DFT results

VOCl (Pmmn)
functional: r2SCAN
cohesive energy: 5.16 eV per atom

zinc-blende CuCl
functional: SCAN
TO phonon at Γ: 151 cm⁻¹
measured: zone-centre TO phonon 166 cm⁻¹ (zinc blende, 190 K, Raman)

EuGa2Se4 (Fddd)
functional: HSE06+D3
formation energy: -1.23 eV per atom

ScAlO3 perovskite (Pnma)
functional: optB88-vdW
bulk modulus: 215 GPa
measured: bulk modulus 232 GPa (orthorhombic perovskite, 298 K)

Ag2VI3O11 (Pbca)
functional: HSE06
lattice constant a: 7.131 Å
lattice constant b: 35.478 Å
lattice constant c: 8.066 Å

Li2B4O7 (I41cd)
functional: r2SCAN
volume: 9.0 Å³ per atom
measured: volume 8.89 Å³/atom (diffraction)

Na3Li(SO4)2·6H2O (R3c)
functional: rVV10
lattice constant a: 8.400 Å
lattice constant c: 30.077 Å
measured: a = 8.44, c = 30.19 Å

Heusler Co2MnSn
functional: PBE
lattice constant a: 5.989 Å
measured: a = 5.984 Å (L2_1 Heusler)